Calculated properties

Q: What does PET-MAD-S 1.6 (machine-learned potential) give for O6 Ru2 Sr1 [P-31m] (remark: without LO-TO splitting)?
A: The ω_max(Γ) is 649 cm⁻¹.
Experimentally, it has a highest zone-centre phonon of 632.5 cm⁻¹ (layered hexagonal, Ru honeycomb, powder, 300 K, polarized Raman).

Task: estimate the r²SCAN result for In4GaAsSb4 [R3m] (at 3 GPa) (remark: without LO-TO splitting).
Answer: ω_max(Γ) 225 cm⁻¹

Q: What does SG4 give for Cd3 Hg1 S2 Te2 [P3m1] (remark: without LO-TO splitting)?
A: The ω_max(Γ) is 274 cm⁻¹.

Task: estimate the HSE result for Mo1 Pt1 Zn1 [P4mm] (remark: without LO-TO splitting).
Answer: ω_max(Γ) 246 cm⁻¹

Q: What does PBEsol+D3(BJ) give for AgAlO2 (silver aluminium oxide) [P63/mmc] (remark: without LO-TO splitting)?
A: The ω_max(Γ) is 800 cm⁻¹.
When AgAlO2 (3-layer polytype, R-3m) is measured, the highest zone-centre phonon is 711 cm⁻¹ (powder, Raman).

Q: What does HSE give for Co2 Nb1 Zr2 [Immm] (remark: without LO-TO splitting)?
A: The ω_max(Γ) is 252 cm⁻¹.

Q: What does r2SCAN+rVV10 give for Ge3 O4 [P21/c] (remark: without LO-TO splitting)?
A: The ω_max(Γ) is 797 cm⁻¹.

Q: What does r²SCAN give for InGa2AlAs4 [R3m] (remark: without LO-TO splitting)?
A: The ω_max(Γ) is 371 cm⁻¹.

Task: estimate the MACE-MPA-0 (machine-learned potential) result for InAl3P3Sb [P3m1] (remark: without LO-TO splitting).
Answer: ω_max(Γ) 431 cm⁻¹

Q: What does GGA-PBEsol give for Bi4 Hg1 Pb2 Zn1 [I-4] (fixed HgZnSn2Bi4 cell) (remark: without LO-TO splitting)?
A: The ω_max(Γ) is 172 cm⁻¹.

Task: estimate the GGA-PBEsol result for Zr2CoSi2 [C2/m] (+1.6% uniaxial strain along [010]) (remark: without LO-TO splitting).
Answer: ω_max(Γ) 417 cm⁻¹

Q: What does vdW-DF-C09 give for S1 Si2 [Cmcm] (at a pressure of 2 GPa) (remark: without LO-TO splitting)?
A: The ω_max(Γ) is 559 cm⁻¹.

Q: What does GGA-PBEsol give for D03 Cu3Al (under uniaxial strain of +0.75% in the [111] direction) (remark: without LO-TO splitting)?
A: The ω_max(Γ) is 299 cm⁻¹.

Task: estimate the r²SCAN result for InGaAl3N5 [R3m] (remark: without LO-TO splitting).
Answer: ω_max(Γ) 852 cm⁻¹

Q: What does r²SCAN give for rhombohedral KIO3 [R3m] (remark: without LO-TO splitting)?
A: The ω_max(Γ) is 746 cm⁻¹.

Q: What does r²SCAN give for B3 Ca5 F1 O9 [Cm] (at a pressure of 8 GPa) (remark: without LO-TO splitting)?
A: The ω_max(Γ) is 1398 cm⁻¹.

Q: What does r²SCAN give for W5Ag [Cmmm] (+1% biaxial strain in the (001) plane) (remark: without LO-TO splitting)?
A: The ω_max(Γ) is 204 cm⁻¹.

Task: estimate the GGA-PBEsol result for B2 Ba1 O6 Sn1 [R-3] (remark: without LO-TO splitting).
Answer: ω_max(Γ) 1222 cm⁻¹

Q: What does GGA-PBEsol give for Au1 Si1 Sr1 [I-4m2] (remark: without LO-TO splitting)?
A: The ω_max(Γ) is 370 cm⁻¹.

Task: estimate the HSE06+D3(BJ) result for S6 Sn1 Ti1 Zr1 [P3m1] (+2% strain along the [11-20] axis, no transverse cell relaxation) (remark: without LO-TO splitting).
Answer: ω_max(Γ) 386 cm⁻¹

Task: estimate the r²SCAN result for Ga1 O6 P1 Sr2 [Fm-3m] (remark: without LO-TO splitting).
Answer: ω_max(Γ) 818 cm⁻¹

Task: estimate the PET-OMat-S (machine-learned potential) result for Pt3 Ru2 [R-3m] (+2.4% (0001) biaxial strain, out-of-plane dimension fixed) (remark: without LO-TO splitting).
Answer: ω_max(Γ) 230 cm⁻¹

Task: estimate the PET-MAD-S 1.6 (machine-learned potential) result for Ag1 Cd1 Cu1 S3 Se1 Sn1 [P1] (remark: without LO-TO splitting).
Answer: ω_max(Γ) 305 cm⁻¹

Task: estimate the GGA-PBEsol result for HfVZn [P4/nmm] (remark: without LO-TO splitting).
Answer: ω_max(Γ) 264 cm⁻¹